* Ba1 Cu2 Ge1 O4 (#164): DFT-r2SCAN calculated band gap 0.00 eV
* wurtzite indium(III) antimonide, at 3 GPa: DFT-r2SCAN calculated band gap 0.41 eV; vs measured: InSb (ZnS type, F-43m) at ambient pressure: band gap 0.17 eV (298 K)
* Cr1 F12 K4 Pt1 (#166): PW91 calculated band gap 0.00 eV
* SrV2O6 (Fm-3m), on the lattice of CaV2O6: MS2 calculated band gap 0.20 eV
* β-silver(I) iodide: DFT-PBEsol calculated band gap 1.23 eV; vs measured: band gap 2.8 eV
* Ba2 O6 Sn1 Ti1 (#25), at 12 GPa: DFT-PBEsol calculated band gap 2.26 eV
* ordered Sn0.5Si0.5O2 (#65), on the lattice of GeSiO4: GW (G0W0 from PBE) calculated band gap 6.73 eV
* Ag1 Cu1 O4 (#38), at 7.5 GPa: DFT-PBE calculated band gap 0.00 eV